WSi3O8 [Cmmm, #65] by DFT (PBEsol) -> volume 8.7 Å³/atom
B3N2P [Cm, #8], uniaxially strained by +1.2% along [010] by MACE-MPA-0+D3(BJ) (machine-learned potential) (remark: doubtful: it relaxed to a cell whose proportions differ from the given one's by over 8%) -> volume 7.6 Å³/atom
ordered Ba0.5Ca0.5ZrO3 [P4/mmm, #123] by SCAN -> volume 14.3 Å³/atom
WSiC2 [P3m1], -2.4% biaxial strain in the (10-10) plane by PET-MAD-S 1.6 (machine-learned potential) -> volume 11.1 Å³/atom
Fe2Co2Ni [R3m, #160] by EAM (force field) -> volume 11.3 Å³/atom
La2ScAlO6 [P4/mmm, #123], at 4 gigapascals by DFT (PBE) -> volume 12.0 Å³/atom
Sc3AlIn2N6 [C2/m, #12] by CHGNet 0.3.0+D3(BJ) (machine-learned potential) -> volume 11.1 Å³/atom
Cs2FeAsI [Ima2, #46] by PET-OMat-S (machine-learned potential) (remark: doubtful: it relaxed to a cell whose proportions differ from the given one's by over 8%) -> volume 42.7 Å³/atom
ordered BiOCl0.75Br0.25 [Amm2, #38], under biaxial strain of -1.5% in the (001) plane by SevenNet-0+D3(BJ) (machine-learned potential) -> volume 19.0 Å³/atom
rock-salt SrS [Fm-3m] by PBE+D3(BJ) -> volume 27.2 Å³/atom [expt.: volume = 27.14 Å³/atom (diffraction)]
Mn2Zn3Ga2 [Pnma] by DFT (PBE) -> volume 14.9 Å³/atom
InAlO3 [R-3, #148] by WC -> volume 10.7 Å³/atom